With r²SCAN+rVV10, we obtain for stannite Cu₂CdSnTe₄ a density of 6.06 g/cm³, an energy relative to the most stable decomposition products of 13 meV atom⁻¹ and a cohesive energy per atom of 3.11 eV/atom. Experimentally, it has a density of 6.127 g/cm³ (stannite, 300 K, X-ray).
Calculations on Zr₈Si₂C₇ (No. 166) with DFT (r2SCAN) yield a net magnetic moment μ of 0.00 μB/atom.
With DFT (r2SCAN), we obtain for Rh₅AgSn₂ (No. 123) an E_f of -0.21 eV/atom.
Calculations on a (101)-oriented Cs₃LuH₆ surface (No. 2) with HSE06, as a correction to r²SCAN yield a HSE06 ionization potential of the most stable surface of 4.04 eV and an EA (HSE06) of 0.33 eV.
Calculations on NiBeZn (No. 107) with DFT (r2SCAN) yield a bulk modulus B_0 of 151 GPa.
With DFT (r2SCAN), we obtain for Ba₂CdHfO₅ (No. 46) a shear modulus of 51 GPa and a Young's modulus E of 133 GPa.
With DFT (r2SCAN), we obtain for CoNi₃Pt₈ (No. 164) a bulk modulus B_0 of 233 GPa.
Calculations on SrBeF4 (P21/c) (ion: Mn2+, site: Sr) with a hybrid's calculation of manganese's light (HSE06 ΔSCF on r²SCAN+U's structure, scaled to measurement) yield an E_em(Mn²⁺) of 2.44 eV.
With hybrid DFT (HSE06), we obtain for Na₂BaTe₂ (No. 164) a calculated minimum direct energy gap of 3.23 eV and a calculated E_g (with SOC) of 2.95 eV.
With revTPSS, we obtain for TiRu₈Ge₃Si₄ (No. 221) an E_f of -0.65 eV/atom.
Calculations on Nb5Ge4 (P63/mcm) with DFT (r2SCAN) yield a net magnetic moment μ of 0.00 μB/atom.
Calculations on CoFe₇Mo₁₂O₄₈ (No. 1) with r²SCAN+U (remark: the magnetic order is undecided) yield a largest atom-resolved magnetic moment of 4.02 μB, a J_s of 0.05 T and a min(E_non-FM) − E_FM of -6 meV per magnetic atom.
With DFT (r2SCAN), we obtain for MnFeAu₂ (No. 139) a density of 13.22 g/cm³, an energy relative to the most stable decomposition products of 149 meV atom⁻¹, a cohesive energy per atom of 3.74 eV/atom and an electronic DOS g(E_F) of 0.44 per eV per atom.
Calculations on a (101)-oriented Cu₂₄Al₇Sb surface (No. 44) with DFT (r2SCAN) yield a surface formation energy of 1.43 J/m2.
Calculations on Sr₂ScAsO₆ (No. 225) with DFT (r2SCAN) yield a bulk modulus B_0 of 172 GPa.
With rev-vdW-DF2, we obtain for 1T'-TaTe2 (C2/m) a Wulff-averaged surface energy of 0.40 J/m2, a surface area fraction of the dominant form on the equilibrium crystal shape of 49 %, a flatness of the Wulff construction of 2.52, a crystal elongation from the Wulff construction of 1.01, a Wadell sphericity of the Wulff polyhedron of 0.78 and an E_form (5 nm NP) of -0.249 eV/atom.
Calculations on LiZnBe2AlS5 (Cmc21) with r²SCAN+rVV10 yield a density of 2.67 g/cm³, an energy relative to the most stable decomposition products of 40 meV atom⁻¹ and a cohesive energy per atom of 4.26 eV/atom.
Calculations on Cs₆InGaNb₈W₈O₄₈ (No. 1) (ISPIN = 1) with r²SCAN+U yield a density of 5.80 g/cm³.
With a search for hops corrected in HSE06 (with a learned potential, which alone relaxed some or all structures), we obtain for Pb15TiO17 (Pmm2) (ion: O, by: vacancy, directions: 1) a HSE06 migration energy for vacancy-mediated O diffusion along the most favorable pathway of 0.31 eV.
Calculations on Ba₂Ca₂Cu₂Ga₂O₆SeS (No. 51) with HSE06+D3 yield a calculated E_g (with SOC) of 2.17 eV, a density of 6.00 g/cm³ and an energy relative to the most stable decomposition products of 37 meV atom⁻¹.
Calculations on Co₂Ni₃Sb (No. 176) with DFT (r2SCAN) yield a calculated band gap of 0.00 eV.
With r²SCAN+rVV10, we obtain for WB₂S₄ (No. 156) a calculated band gap of 1.58 eV.
Calculations on a (101)-oriented Sb₃AsS₄Br₃Cl surface (No. 1) with DFT (r2SCAN) yield a surface formation energy of 0.07 J/m2.
Calculations on a (10-11)-oriented NaSbTe₂ surface (No. 164) with r²SCAN+rVV10 yield a valence band maximum below the vacuum level of 4.64 eV.
With PBEsol against the same mixture relaxed again, we obtain for Ti₂TaMo₃Ru (No. 62) (compare: mixture) a PBEsol energy relative to the mixture of competing phases of 45 meV atom⁻¹.
With hybrid DFT (HSE06), we obtain for α-SrTa₂O₆ a calculated minimum direct energy gap of 4.86 eV and a calculated E_g (with SOC) of 4.84 eV. In the lab, it shows a band gap of 4.4 eV (orthorhombic).
With DFT (r2SCAN), we obtain for IrPtZn2 (Fm-3m) a density of 15.65 g/cm³, a cohesive energy per atom of 4.35 eV/atom and an electronic DOS g(E_F) of 0.257 per eV per atom.
Calculations on Y₂GeTe₄ (No. 166) with r²SCAN+D4 yield a density of 5.51 g/cm³ and an energy relative to the most stable decomposition products of 100 meV atom⁻¹.
Calculations on Cs₂Ba₂Te₃ (No. 199) with hybrid DFT (HSE06) yield a calculated minimum direct energy gap of 2.78 eV.
With DFT (r2SCAN), we obtain for ScAu3 (I4/mmm) a net magnetic moment μ of 0.00 μB/atom.
With DFT (r2SCAN), we obtain for CdIr₂S₄ (No. 227) a bulk modulus B_0 of 120 GPa.
Calculations on Zr5Mo2Ge2C6 (P63/mmc) with DFT (r2SCAN) yield a mean atomic volume of 13.7 Å³ per atom.